First-principles data

Within Stillinger-Weber (force field), HgS (mercury(II) sulfide) in P6₃mc (+2.25% biaxial strain parallel to (0001), zero out-of-plane strain) is found to have a min. optical phonon freq. at Γ (imag. as negative) of 38.11 cm-1.
Bi₅Sb₃ in R3m was studied in r²SCAN, where its average volume per atom equals 35 Å3/atom.
MnZnSe₂ in P-3m1 was studied in GGA-PBEsol, where its lattice parameter a equals 3.758 Å, its lattice parameter c equals 6.104 Å, its density equals 6.188 g/cm3 and its average nearest-neighbor distance equals 2.648 Å. Experimentally, Zn0.5Mn0.5Se (alloy, wurtzite, P63mc) has a density of 4.7869 g/cm³ (X-ray density, X-ray diffraction).
Hf₄CoIr₃Sb₄ in P-43m (under uniaxial strain of +3% in the [111] direction) was studied in mBJ, where its calculated minimum direct band gap equals 1.118 eV.
Sn₂PbSi in P2₁/m was studied in DFT-LDA (remark: without LO-TO splitting), where its maximum zone-center phonon frequency (no LO-TO splitting) equals 337 cm-1.
TaAlB4 in Pmmm was studied in LAK, where its average volume per atom equals 9 Å3/atom.
cadmium thiogallate (CdGa₂S₄) was studied in HSE06@PBE, where its calculated bandgap energy equals 3.3 eV. When it is measured, the band gap is 3.44 eV.
Within GGA-PBE, a sheet of GeBi2Te4 (+6% biaxial strain in its plane) is found to have an energy relative to the unstrained structure of 43.98 meV per atom and an avg. in-plane σ2D (tension > 0) of 4.475 N/m.
Within HSE06@PBE, Ca2HfZrO6 in P4/mmm is found to have a calculated minimum direct band gap of 5.362 eV.
Within r2SCAN+rVV10, TaW₂MoS₈ in Pmm2 (using the TaW₂MoSe₈ cell parameters) is found to have an electronic density of states near the Fermi level (within about 0.4 eV) of 0.235 states/eV per atom.
MgSiSb₂ in Pna2₁ was studied in GGA-PBE, where its electron band mass equals 0.08 m₀.
An ultrathin sheet of InGe₂SbS₅ was studied in r²SCAN, where its electron band mass equals 0.29 m₀.
Ga₆PNAs₃Sb in Cm was studied in GGA-PBE, where its smallest first-neighbour distance of arsenic equals 2.417 Å and its longest As bond length in the first coordination shell equals 2.479 Å.
Sn2PbSi2 in R3m was studied in PW91, where its formation energy from the elements equals 0.2 eV per atom.
t-tellurium ((10-10) in-plane biaxial strain of -1.5%) was studied in GGA-PBE, where its energy relative to the unstrained structure equals 2.271 meV per atom and its average in-plane stress (tensile positive) equals -0.690 GPa.
CaSO₄ (anhydrous calcium sulfate) in F-43m was studied in GGA-PBEsol, where its min. optical phonon freq. at Γ (imag. as negative) equals -32.08 cm-1.
calcium dicarbide-III was studied in PET-MAD-S 1.6 (machine-learned potential), where its average volume per atom equals 16 Å3/atom. In the lab, CaC2 (P-1) shows a volume of 16.32 Å³/atom (diffraction).
tetragonal YOCl in P4/nmm (+1.12% shear strain between [001] and [100]) was studied in r²SCAN, where its calculated bandgap energy equals 5.6 eV.
InCuH2O2 in P-4m2 (at 2 GPa) was studied in BLYP, where its average volume per atom equals 12 Å3/atom.
Within DFT-LDA, CrSi2 in P6422 (-2.4% uniaxial strain along [0001]) is found to have an energy relative to the unstrained structure of 8.728 meV per atom and a σ (uniaxial, tension positive) of -10.37 GPa.
PtCuIn in F-43m was studied in r²SCAN, where its calculated bandgap energy equals 0.0 eV.
half-Heusler TaFeSb in F-43m was studied in GLLB-SC, where its electron band mass equals 0.37 m₀.
GaVS₄ in Cmcm ((001) in-plane biaxial strain of -0.8%) was studied in GGA-PBEsol, where its lattice parameter a equals 6.775 Å, its unit-cell edge length b equals 9.934 Å, its lattice parameter c equals 7.122 Å, its density equals 3.449 g/cm3, its average nearest-neighbor distance equals 2.178 Å and its smallest first-neighbour distance of vanadium equals 2.076 Å.
Within GGA-PBEsol, half-Heusler YPdSb in F-43m is found to have a ν_VRH of 0.289, a longitudinal acoustic velocity (polycrystalline average) of 4.643 km s⁻¹, an isotropic aggregate VS of 2.530 km s⁻¹ and a Debye temperature derived from elastic moduli of 295.5 K.